Calculations on rhombohedral BaTiO3 (+0.5% equibiaxial strain in (0001)) with r²SCAN yield a relative change in the (0001) interplanar spacing of -0.131 %.
With SevenNet-0 (machine-learned potential), we obtain for vacancy-ordered double perovskite Cs2SnCl6 (space group #225) (-0.5% equibiaxial strain in (001)) an average volume per atom of 34.6 Å³ per atom. As measured, unstrained Cs2SnCl6 (Fm-3m) has a volume of 30.78 Å³/atom (diffraction).
With LDA, we obtain for TiNi2Sn (space group Fm-3m) (on the lattice of ScNi2Sn) a density of electronic states g(E) within roughly 0.2 eV on either side of the Fermi level of 0.672 states/eV per atom, a ⟨vF⟩ of 3.100 10⁵ m/s and a largest local magnetic moment (spin contribution) of 0.000 Bohr magnetons.
With PBE+D3(BJ), we obtain for 2H-SnS2 (external pressure of 1.5 GPa) a stiffness matrix element C33 of 48.06 GPa, a stiffness matrix element C44 of 16.74 GPa and a Voigt-Reuss-Hill Poisson ratio ν_VRH of 0.258. In the lab, SnS2 (2H (also labelled 1T), trigonal berndtite, P-3m1) at ambient pressure shows a C33 of 39 GPa (single crystal, 295 K, rho*v_L^2 from time-domain Brillouin scattering velocity).
With GW (G₀W₀@PBE), we obtain for AlSb (space group F-43m) (+3% biaxial strain in the (110) plane) a calculated band gap Eg of 1.40 eV. As measured, unstrained AlSb (F-43m) has a band gap of 1.6 eV.
With LDA, we obtain for cubic CdS (space group #216) (+1% equibiaxial strain in (111)) an average volume per atom of 24.7 Å³ per atom. When unstrained CdS (F-43m) is measured, the volume is 24.81 Å³/atom (diffraction).
With PBEsol, we obtain for zinc blende ZnSe (under uniaxial strain of -2% in the [111] direction) a shear sound speed (polycrystalline) of 2.299 km s⁻¹ and a θD from elastic constants of 273.1 K. Measurements on unstrained ZnSe (F-43m) find a transverse speed of sound of 2.46 km/s and a Debye temperature of 273 K (from elastic constants, from measured elastic constants).
With r²SCAN, we obtain for tetragonal VWGe4 (space group #123) a formation energy from the elements of 0.01 eV atom⁻¹.
With PBEsol, we obtain for tetragonal YNi2Si2 (space group #139) a density of electronic states g(E) within roughly 0.2 eV on either side of the Fermi level of 0.619 states/eV per atom, a G_VRH of 74.65 GPa, a modulus of elasticity (Hill average) of 191.8 GPa, a stiffness matrix element C11 of 249.2 GPa, a stiffness matrix element C12 of 71.73 GPa and a stiffness matrix element C13 of 114.3 GPa.
Calculations on zinc blende GaAs (space group #216) (-3% equibiaxial strain in (111)) with PBEsol yield an average volume per atom of 22.0 Å³ per atom. As measured, unstrained GaAs (F-43m) has a volume of 22.59 Å³/atom (diffraction).
With PBEsol, we obtain for FeAs2 (space group Pnnm) (-3% uniaxial strain along [100]) a lowest q = 0 optical phonon frequency ν_opt (minus sign if imaginary) of 134.5 cm-1, an orientation-averaged phonon thermal conductivity at room temperature of 40.92 W m-1 K-1 and a direction-averaged lattice contribution to the thermal conductivity at room temperature with every element isotopically pure of 41.13 W m-1 K-1.
Calculations on α-MgH2 (space group #136) (under uniaxial strain of -0.5% in the [110] direction) with PBE0 yield a calculated lowest direct bandgap of 6.516 eV.
Calculations on RuCu2Al (space group P-3m1) (on the lattice of AgCu2Al) with RPBE yield a density of electronic states g(E) within roughly 0.2 eV on either side of the Fermi level of 0.987 states/eV per atom.
Calculations on LiF (space group Fm-3m) (at 3 GPa) with WC (remark: doubtful) yield a directionally averaged hole effective mass (harmonic mean) of 2.295 m0.
Calculations on 2H-CuInO2 with r²SCAN yield an electron band mass of 0.49 m0.
Calculations on tetragonal Cu2RhPt (space group #139) with SevenNet-l3i5 (machine-learned potential) (remark: doubtful: it relaxed to a cell whose proportions differ from the given one's by over 8%) yield a G_VRH of 45.24 GPa, a modulus of elasticity (Hill average) of 124.8 GPa, a stiffness matrix element C11 of 263.5 GPa, a stiffness matrix element C12 of 130.9 GPa, a stiffness matrix element C13 of 171.4 GPa and a stiffness matrix element C33 of 165.2 GPa.
Calculations on chalcopyrite CuGaSe2 with PET-OMAD-S (machine-learned potential) (remark: without LO-TO splitting) yield a highest phonon wavenumber at q = 0 (without LO–TO splitting) of 239 cm-1. In the lab, CuGaSe2 (I-42d) shows a highest zone-centre phonon of 257 cm⁻¹ (polarised infrared reflectivity).
Calculations on orthorhombic VB (space group #63) (fixed TaB cell) with PBEsol yield an electron-phonon resistivity at 300 K of 25.8 μΩ-cm. In experiments on unstrained VB (Cmcm), the resistivity is 35 μΩ cm (293 K).
Calculations on marcasite-type FeSe2 with PET-OMat-S (machine-learned potential) yield a formation energy from the elements of -0.36 eV atom⁻¹. As measured, it has a formation enthalpy of -109 kJ/mol (give or take 0.052, at 298 K).
Calculations on antifluorite Li2S (space group #225) (+1.2% equibiaxial strain in (111)) with GW (G₀W₀@PBE) yield a calculated lowest direct bandgap of 5.927 eV.
With PBEsol, we obtain for fluorite-type ScH2 an average volume per atom of 8.8 Å³ per atom. As measured, ScH2 (Fm-3m) has a volume of 9.12 Å³/atom (diffraction).
With PBEsol, we obtain for NaCl-type SrTe (external pressure of 1 GPa) a calculated band gap Eg of 1.47 eV. Measurements on SrTe (Fm-3m) at ambient pressure find a smallest direct gap of 3.6 eV (optical spectroscopy).
Calculations on tetragonal TiTaGe2 (space group #123) with LAK yield a density of electronic states g(E) within roughly 0.2 eV on either side of the Fermi level of 0.687 states/eV per atom.
Calculations on trigonal Ca3Bi2 (space group #164) with r²SCAN yield a calculated lowest direct bandgap of 0.817 eV.